Computed values

CoPtF6 in P-31c by HSE06 (remark: doubtful: it includes the strain energy of another functional's geometry) → formation enthalpy -1.87 eV/atom
monoclinic Sn2HfSe6 in C2/m, monoclinic by optPBE-vdW → volume 27.6 Å³/atom
Ga2B2P3Sb in R3m by r²SCAN → formation enthalpy -0.16 eV/atom
monoclinic Sn2Cu4SeSTe4 in Cm, monoclinic by PET-OMAD-S (machine-learned potential) → incompressibility 56 GPa
BaLaFeO4 in I4mm by PBEsol → density of states within about 0.2 eV of the Fermi energy 0.309 states/eV per atom, spin polarization near E_F -69.37 %, largest on-site spin moment 2.873 μ_B
Sc5SeTe4 in R-3m by MACE-MPA-0 (machine-learned potential) → G_Hill 29.08 GPa, E_VRH 75.35 GPa, elastic constant C11 98.94 GPa, elastic constant C12 32.52 GPa, elastic constant C13 51.69 GPa, elastic constant C33 83.72 GPa
tetragonal URb2O4 in I4/mmm, tetragonal by r²SCAN → formation enthalpy -2.84 eV/atom; vs measured: formation enthalpy = -1923 kJ/mol (298.15 K, solution calorimetry)
tetragonal PdNi2Co in P4/mmm, tetragonal by MACE-MPA-0 (machine-learned potential) → lowest zone-centre optic mode frequency (negative when imaginary) 114.2 cm^-1
monoclinic CuCa2F8 in C2/m, monoclinic by HSE12 → calculated E_gap 1.55 eV
monoclinic C6NH6Br3 in P2_1/m, monoclinic by r²SCAN+D3(BJ) → shortest bond length from H to its first coordination sphere 1.036 Å, longest H bond length in the first coordination shell 1.084 Å
tetragonal CoIrSc2 in P4/mmm, tetragonal by PBEsol → cell parameter a 4.452 Å, cell parameter along the c axis 3.137 Å, density 9.107 g/cm³, average nearest-neighbor distance 2.723 Å
rhombohedral CuAg3Se2 in R32, rhombohedral by PBEsol → formation enthalpy -0.02 eV/atom
monoclinic Sr12Si3GeO4 in Pm, monoclinic, -1.5% uniaxial strain along [001] by CAM-B3LYP → calculated E_gap 3.08 eV
orthorhombic TiCl2 in Fmm2, orthorhombic, +1% biaxial strain in the (010) plane by LDA → volume 18.3 Å³/atom
MnPd in P4/mmm, at 3 GPa by PBEsol (remark: not the ground state) → magnetic moment per atom 2.15 Bohr magnetons per atom
orthorhombic Nb2HfP in Cmcm, orthorhombic, +4.5% biaxial strain in the (001) plane by HLE17 → density of states within about 0.2 eV of the Fermi energy 0.493 states/eV per atom
monoclinic VZr2HfSe8 in P2/m, monoclinic by rev-vdW-DF2 → formation enthalpy -1.16 eV/atom
hexagonal PbAu in P6_3/mmc, hexagonal by HSE06 → volume 25.4 Å³/atom
hexagonal TiZnO3, +2% biaxial strain in the (0001) plane by PBEsol+DMFT → largest long-lived d-shell local moment in the paramagnetic state 0.000 μ_B, maximum equal-time d-shell moment 1.165 μ_B
orthorhombic Mn6Fe5Ge in Immm, orthorhombic by PET-OMat-S (machine-learned potential) → formation enthalpy -0.02 eV/atom
VHf2SeS5 in Cm, at 3 GPa by PBEsol+DMFT → calculated E_gap 0.00 eV
CoCuInSb in P2/m, -0.8% uniaxial strain along [010] by MACE-MPA-0 (machine-learned potential) → total energy per atom referenced to zero strain 0.236 meV atom⁻¹, uniaxial stress (tension positive) -0.537 GPa
tetragonal Cr2V5Hf in I4/mmm, tetragonal by r²SCAN → density 8.143 g/cm³, average nearest-neighbor distance 2.610 Å, cell parameter a 6.021 Å, cell parameter along the c axis 6.045 Å, avg. NN distance at the Hf site (8 neighbors) 2.610 Å
tetragonal Pt2La3O7 in I4/mmm, tetragonal by MACE-MPA-0 (machine-learned potential) → lowest zone-centre optic mode frequency (negative when imaginary) -161.4 cm^-1